Crystal, Space group, Case, Method, Calculated energy gap [eV], lab value
Mg2SSe(11-20) surface, No. 166, 3.8 Å slab, DFT-PBE, 1.94, -
zinc-blende ScN(110) surface, -, 8.6 Å slab, r2SCAN+rVV10, 1.70, bulk ScN (Fm-3m): band gap = 0.9 eV
C(111) surface, No. 227, "hydrogen-terminated film, 16.4 Å thick", DFT-HSE06, 3.24, "bulk C (diamond, Fd-3m): band gap = 5.4 eV (298 K)"
YThP4, Pmn21, -, DFT-PBEsol, 0.00, -
Sn3SiO8, No. 10, -, mBJ, 3.02, -
ZrTiN2Cl2, No. 25, -, GLLB-SC, 2.18, -
galena (PbS), Fm-3m, "(001) surface, 11.8 Å film", DFT (LDA), 1.14, "bulk PbS (NaCl type, Fm-3m): band gap = 0.42 eV"
pyrite-type ZnSe2(110) surface, -, 8.8 Å slab, PBE+D3(BJ), 0.92, -
FeNiB(110) surface, No. 69, 7.1 Å slab, WC, 0.00, -
ZnGeO3, No. 72, -, r2SCANh, 3.80, -
InGaB6Sb8, No. 38, -, DFT-PBE, 0.00, -
baddeleyite-type NbNO(010) surface, -, 10.0 Å slab, DFT-PBEsol, 0.85, "NbNO (P21/c): optical gap = 2.1 eV (at an unstated temperature, on a film)"
Al3P2As(100) surface, No. 31, 9.9 Å slab, DFT (LDA), 0.89, -
ZnTe(10-10) surface, No. 181, 13.5 Å slab, HSE06@PBE, 1.44, bulk ZnTe (F-43m): band gap = 2.26 eV
WMo3Se2Te6, No. 6, -, rev-vdW-DF2, 0.72, -
PtNiGeSi, -, "(010)-oriented film, ~12 Å thick", DFT-PBE, 0.00, -